Simulation summary

Au1 La1 O2 (space group No. 166) / HSE03 / calculated direct gap Eg,dir 3.754 eV
C14 ZrMn2 / MACE-MPA-0 (machine-learned potential) / heat of formation -0.23 eV per atom [measured: formation enthalpy -74.1 kJ/mol (powder, high-temperature direct synthesis calorimetry)]
ZrO2 (space group P42/nmc), F substituting for O, 1 in 16 / RPBE (remark: doubtful: it includes the strain energy of another functional's geometry) / substitution energy E_sub 1.44 eV
Sm-type lithium (11-20) surface, film 6.1 angstroms in thickness / DFT-PBEsol / density of states within about 0.4 eV of the Fermi energy 0.575 states/eV per atom
Cd2 Hg1 Mg2 Se3 Te2 (space group No. 1) / r²SCAN+D3(BJ)-ATM / Mg2Cd2HgTe5–Mg2Cd2HgSe5 mixing energy (C2 endmembers as reference) 19.39 meV per atom
hcp copper (0001) surface, film 12.5 angstroms in thickness / SCAN / electron work function 4.95 eV [measured: Cu (Fm-3m): work function 4.5 eV (approximate value)]
Mo3 S4 Se4 W1 (space group No. 6) / PBE0 / calculated maximum bandgap in the neighbourhood of the Fermi energy 1.982 eV / calculated E_LUMO − E_HOMO 1.982 eV
iridium, neutral C_i, vs. pure elements, 27 atoms/cell / DFT (r2SCAN) / ΔEf 2.81 eV
SnGeSi2O8 (space group C2) / PBE0 (remark: doubtful: it includes the strain energy of another functional's geometry) / SnSiO4–GeSiO4 mixing energy (C2221 endmembers as reference) 1.214 meV per atom
Ga3 P1 Sb2 (space group No. 44), Te_P, 20% Te doping / PBE+D3(BJ) / calculated maximum bandgap in the neighbourhood of the Fermi energy 0.205 eV / calculated E_LUMO − E_HOMO 0.000 eV
Bi2 Li2 S1 Se3 (100) surface (space group No. 44), film 5.6 angstroms in thickness / RPBE / CBM depth below vacuum 3.70 eV
S5 Te1 W3 (space group No. 8) / PBE+D3(BJ) / length of lattice vector a 12.75 Å / lattice parameter b 3.216 Å / cell parameter along the c axis 9.783 Å / ρ_calc 8.254 g/cc / mean nearest-neighbour distance 2.438 Å / lattice parameter β (conventional cell) 122.7 deg